Computed values

According to DFT-r2SCAN, Zn2Hg2Se3Te in R3m has a formation energy of -0.45 eV per atom. At the SCAN+rVV10 level, Rh2O3(II)-type alumina shows a volume of 8.2 Å³ per atom. In the lab, Al2O3 (R-3c) shows a volume of 8.47 Å³/atom (diffraction). At the SevenNet-l3i5 (machine-learned potential) level, GaHg2AgSe4 in I-42m shows a shear modulus (Hill average) of 13.36 GPa, a Young's modulus (Hill average) of 36.45 GPa, an elastic constant C11 of 57.32 GPa, an elastic constant C12 of 40.06 GPa, an elastic constant C13 of 39.19 GPa and an elastic constant C33 of 52.80 GPa. According to DFT-HSE06, GaInCu2S4 in I-4 has a volume of 20.3 Å³ per atom. According to GW (G0W0 from HSE06), Cd2Si2AsP3 in C2 has a calculated band gap of 1.99 eV. At the TM level, Sc2SeO in R-3m shows a density of states within about 0.4 eV of the Fermi level of 0.332 states/eV per atom. According to DFT-PBEsol, ScSbNi2O6 in R3 (-1% biaxial strain parallel to (11-20)) (remark: not the ground state) has a volume of 10.6 Å³ per atom. At the rVV10 level, MoZrS4 in Pmmn (uniaxial [100] strain of +3.6%) (remark: without LO-TO splitting) shows a highest zone-center phonon of 363 cm⁻¹. According to r2SCAN+D3(BJ)-ATM+SOC, tantalum pentoxide in C2/m (remark: doubtful: a label or description may not fit the structure that was computed) has a volume of 16.9 Å³ per atom. When Ta2O5 (Pmmm) is measured, the volume is 12.73 Å³/atom (diffraction). According to DFT-r2SCAN, Cd2Ca3 in P-3m1 has a density of 3.515 g/cm³, a mean distance to the nearest neighbour of 3.179 Å, a lattice constant a of 5.376 Å, a lattice constant c of 6.512 Å and a mean distance from the Cd site to its 11 nearest neighbours of 3.384 Å. At the DFT (LDA) level, SrAgI6 in P-1 (remark: doubtful: it relaxed to a cell whose proportions differ from the given one's by over 8%) shows a density of states within about 0.4 eV of the Fermi level of 0.495 states/eV per atom. According to DFT-HSE06, Pb2HfGeN4 in Cm (on the lattice of Sn2HfGeN4) has a calculated band gap of 2.39 eV. At the HLE17 level, CoAlF6 in R-3 shows a density of states within about 0.2 eV of the Fermi level of 0.620 states/eV per atom, a spin polarisation near the Fermi level of -100 % and a largest spin moment on one atom of 3.121 μB. According to DFT-r2SCAN, LiSbO2 in C2/c has a static dielectric constant of 8.3. At the DFT-PBEsol level, Ni5V in Cmmm (remark: without LO-TO splitting) shows a highest zone-center phonon of 289 cm⁻¹. At the r2SCAN-L level, double perovskite Ba2ScTaO6 in Fm-3m shows a volume of 14.0 Å³ per atom. At the DFT-PBEsol level, ZrSc2O in Cmmm shows a density of states within about 0.2 eV of the Fermi level of 0.955 states/eV per atom, a mean Fermi velocity of 2.870 10⁵ m/s, a shear modulus (Hill average) of 51.09 GPa, a Young's modulus (Hill average) of 131.4 GPa, a Drude plasma energy (mean over directions) of 3.982 eV and a resistivity times mean free path, ρλ (mean over directions) of 10.49 10⁻¹⁶ Ω m². According to DFT-PBEsol, AlNaSe2 in I4/mcm has a lowest optical phonon at the zone centre (negative if imaginary) of 70.59 cm⁻¹, a mean lattice thermal conductivity at 300 K of 1.800 W/(m K), a lattice thermal conductivity across the c axis at 300 K of 0.811 W/(m K), a lattice thermal conductivity along the c axis at 300 K of 3.777 W/(m K) and a mean lattice thermal conductivity at 300 K with a single isotope of each element of 1.817 W/(m K). At the WC level, HfZrSi2O8 in I-4 shows a calculated band gap of 4.18 eV. At the TM level, In2Pd in Fm-3m shows a density of states within about 0.4 eV of the Fermi level of 0.396 states/eV per atom. According to DFT-HSE06, Sn7Pd5 in I4mm has a formation energy of -0.52 eV per atom. According to r2SCAN+D3(BJ), 2H-tantalum diselenide in P63/mmc has a density of states within about 0.2 eV of the Fermi level of 0.782 states/eV per atom. According to DFT-PBEsol, MoTi2Ge2 in C2/m has a density of states within about 0.2 eV of the Fermi level of 0.715 states/eV per atom, a Drude plasma energy (mean over directions) of 4.078 eV and a resistivity times mean free path, ρλ (mean over directions) of 12.41 10⁻¹⁶ Ω m². At the DFT-r2SCAN level, BiLaNa2S4 in P2/m shows a volume of 24.7 Å³ per atom.